Calculated properties

We ran HSE06+BSE on Te2O3F2 in P-1 (+3.6% uniaxial strain along [100]) and found that its binding energy of the first direct exciton is 0.615 eV, its lowest optically allowed excitonic transition energy is 4.240 eV, its onset energy of strong light absorption (abs. coeff. 10/μm) is 4.077 eV, its reflectance at 589 nm is 14.59 % and its n(589 nm) is 2.236.
When CHBr₃ in P6₃ (at 3 GPa) is calculated with HSE06+BSE, the binding energy of the first direct exciton is 1.512 eV, the lowest optically allowed excitonic transition energy is 3.819 eV and the refractive index at λ = 589 nm from the Bethe–Salpeter equation is 2.060.
We ran HSE06+BSE on Ag2TaPO6 in C2/m and found that its binding energy of the first direct exciton is 0.702 eV and its refractive index at λ = 589 nm from the Bethe–Salpeter equation is 1.937.
When MgTa2O6 in P42/mnm (+1.5% uniaxial strain along [110]) is calculated with HSE06+BSE, the binding energy of the first direct exciton is 0.443 eV and the refractive index at λ = 589 nm from the Bethe–Salpeter equation is 2.319. In experiments on unstrained MgTa2O6 (P42/mnm), the refractive index is 2.18 (along c, direct focusing in a polarizing microscope).
When M'-LuTaO4 in P2/c is calculated with HSE06+BSE (remark: doubtful), the binding energy of the first direct exciton is 1.089 eV, the lowest optically allowed excitonic transition energy is 5.194 eV, the onset energy of strong light absorption (abs. coeff. 10/μm) is 5.276 eV, the reflectance at 589 nm is 14.14 % and the n(589 nm) is 2.205.
When C11H20N2O3 in P1 (at 4 GPa) is calculated with HSE06+BSE, the binding energy of the first direct exciton is 2.965 eV, the lowest optically allowed excitonic transition energy is 5.156 eV and the refractive index at λ = 589 nm from the Bethe–Salpeter equation is 1.770.
We ran HSE06+BSE on MgV2O5 in Cmcm (at 12 GPa) and found that its binding energy of the first direct exciton is 2.435 eV.
When CIN in R3m (at 4 GPa) is calculated with HSE06+BSE, the binding energy of the first direct exciton is 1.000 eV, the lowest optically allowed excitonic transition energy is 4.481 eV and the refractive index at λ = 589 nm from the Bethe–Salpeter equation is 2.237.
We ran HSE06+BSE on face-centered cubic argon and found that its binding energy of the first direct exciton is 2.466 eV, its lowest optically allowed excitonic transition energy is 7.731 eV and its refractive index at λ = 589 nm from the Bethe–Salpeter equation is 1.396. Measurements on Ar (Fm-3m) find an exciton binding energy of 2.1 eV (solid, single crystal, n=1 Frenkel exciton) and a refractive index of 1.29 (solid, at 488 nm, 60 K).
When CsFeF₆ in R3̄m is calculated with G0W0+BSE, the binding energy of the first direct exciton is 3.885 eV and the lowest optically allowed excitonic transition energy is 3.269 eV.
We ran HSE06+BSE on Ca₂ZrO₄ in I4/mmm (on the lattice of Ca2MoO4) and found that its binding energy of the first direct exciton is 0.599 eV and its refractive index at λ = 589 nm from the Bethe–Salpeter equation is 2.117.
We ran HSE06+BSE on ScB₃N₄ in P4̄3m and found that its binding energy of the first direct exciton is 0.294 eV and its refractive index at λ = 589 nm from the Bethe–Salpeter equation is 2.556.
When LaFCl₂ in R3m (+0.5% uniaxial strain along [1-100]) is calculated with HSE06+BSE (remark: doubtful), the binding energy of the first direct exciton is 1.412 eV, the lowest optically allowed excitonic transition energy is 4.722 eV and the refractive index at λ = 589 nm from the Bethe–Salpeter equation is 1.879.
When C₄Cl₆ in C2/m (at 6 GPa) is calculated with HSE06+BSE, the binding energy of the first direct exciton is 1.058 eV and the refractive index at λ = 589 nm from the Bethe–Salpeter equation is 2.019.
When n-butane (C₄H₁₀) is calculated with HSE06+BSE, the binding energy of the first direct exciton is 1.909 eV, the lowest optically allowed excitonic transition energy is 7.231 eV and the refractive index at λ = 589 nm from the Bethe–Salpeter equation is 1.637.
We ran HSE06+BSE on C₂N₂Te in Cmce (at 1.5 GPa) and found that its binding energy of the first direct exciton is 1.194 eV and its refractive index at λ = 589 nm from the Bethe–Salpeter equation is 2.079.